DFT results

rev-vdW-DF2 gives Ge2SbAsTe5 (space group P3m1) (+0.75% biaxial strain in the (0001) plane) a lattice constant a of 4.244 Å, a lattice constant c of 16.76 Å, a density of 6.223 g/cm³, a mean distance to the nearest neighbour of 2.966 Å, a shortest distance from As to its first shell of neighbours of 2.878 Å and a longest distance from As to its first shell of neighbours of 3.056 Å.
DFT-PBEsol gives hexagonal CoFe (space group P$\bar{6}$m2, #187) (remark: not the ground state) a net moment of 2.03 μB/atom. In the lab, Fe0.5Co0.5 (Pm-3m) shows a saturation moment per atom of 2.42 μB (magnetization).
SevenNet-0 (machine-learned potential) predicts that monoclinic MnCoAs$_4$ (space group P2/m, #10) has an energy of formation of -0.33 eV/atom.
SCAN gives trigonal H$_2$NiO$_2$ (space group P$\bar{3}$m1, #164) (P$\bar{3}$m1 symmetry prior to optimization) (remark: doubtful: it includes the strain energy of another functional's geometry) an energy of formation of -1.20 eV/atom. Experimentally, it has a formation enthalpy of -129.8 kcal/mol, or -1.126 eV/atom (298 K).
DFT-PBEsol predicts that orthorhombic CuBiF$_4$ (space group Cmmm, #65) (pressurized to 8 GPa) (remark: doubtful) has a lattice constant a of 6.356 Å.
PET-OMAD-S (machine-learned potential) predicts that trigonal Ta$_6$CN$_2$ (space group P312, #149) has a lowest optical phonon at the zone centre (negative if imaginary) of 103.1 cm⁻¹.
GW (G₀W₀@PBE) predicts that hexagonal WSeTe (space group P6$_3$mc, #186) (-1.5% isotropic strain within the (0001) plane) has a calculated smallest direct gap of 1.676 eV.
optB88-vdW predicts that cubic Na$_3$As (space group Fm$\bar{3}$m, #225) (-0.5% uniaxial strain parallel to [110]) has a lowest optical phonon at the zone centre (negative if imaginary) of 93.72 cm⁻¹.
DFT-PBEsol predicts that face-centered cubic Al (+2% isotropic strain within the (001) plane) has a calculated band gap of 0.00 eV. In experiments on unstrained Al (Fm-3m), the band gap is 0 eV (a metal, no gap).
MACE-MPA-0 (machine-learned potential) gives BiSb6 (space group C2/m) a shear modulus (Hill average) of 13.70 GPa and a Young's modulus (Hill average) of 35.97 GPa.
DFT (r2SCAN) predicts that rhombohedral ordered Ti$_{0.5}$Zr$_{0.5}$O$_2$ (space group R$\bar{3}$m, #166) (pressurized to 10 GPa) has a volume of 9.8 Å³/atom.
DFT-PBEsol gives L10 CoPt (space group P4/mmm, #123) a net moment of 1.14 μB/atom. Measurements on CoPt (P4/mmm) find a net moment of 1.2 μB/atom.
DFT-PBE gives orthorhombic PdNiSn$_2$ (space group Pmn2$_1$, #31) a density of states at the Fermi level of 0.257 states/eV per atom.
DFT-PBE predicts that monoclinic ordered Zr$_{1.5}$Ti$_{0.5}$N (space group Pm, #6) has a calculated band gap of 0.00 eV.
DFT-PBEsol predicts that cubic Fe$_3$Ni (space group Pm$\bar{3}$m, #221) (lattice fixed to that of Fe$_3$Pd) has a mean distance to the nearest neighbour of 2.597 Å and a mean distance from the Ni site to its 12 nearest neighbours of 2.597 Å.
GFN1-xTB (tight binding) predicts that tungstenite (WS$_2$) (space group P6$_3$/mmc, #194) (remark: doubtful: it relaxed to a cell whose proportions differ from the given one's by over 8%) has a calculated band gap of 1.85 eV. Experiment gives it a band gap of 1.4 eV (layered van der Waals crystal, 300 K, ionic liquid-gated ambipolar transistor transfer curves).
PET-OMAD-S (machine-learned potential) predicts that beta-Ge$_3$N$_4$ (space group P6$_3$/m, #176) (-1% isotropic strain within the (0001) plane) has an energy relative to the unstrained cell of 3.125 meV/atom and a mean in-plane stress, positive in tension of -4.086 GPa.
WC gives trigonal ordered Sc$_{0.5}$Ga$_{0.5}$N (space group P3m1, #156) (+4.5% isotropic strain within the (11$\bar{2}$0) plane) a calculated band gap of 1.78 eV.
DFT-PBE gives orthorhombic ordered In$_{0.8}$Al$_{0.2}$P (space group Imm2, #44) a volume of 25.1 Å³/atom.
DFT-PBEsol predicts that rhombohedral ordered Mg$_{0.5}$Zn$_{0.5}$Se (space group R3m, #160) has an energy of formation of -0.92 eV/atom.
DFT (r2SCAN) gives orthorhombic SrCaSi (space group Pnma, #62) (+2% biaxial strain in (001), no Poisson relaxation) a mean electron mass of 0.29 m_e.
DFT-PBE predicts that CsCl-type TiRh has a density of states within about 0.2 eV of the Fermi level of 1.369 states/eV per atom and a mean Fermi velocity of 3.526 10⁵ m/s.
DFT-PBEsol gives TiMoN2O2 (space group C2/m) (+0.5% biaxial strain in the (010) plane) a longest distance from O to its first shell of neighbours of 1.933 Å and a strain normal to the (010) plane of -0.319 %.
DFT-PBE gives monoclinic Sn$_2$Si$_4$C$_5$Ge (space group Pm, #6) (-1% uniaxial strain parallel to [100]) a density of states within about 0.4 eV of the Fermi level of 0.084 states/eV per atom, an energy relative to the unstrained cell of 1.158 meV/atom and a uniaxial stress, positive in tension of -2.640 GPa.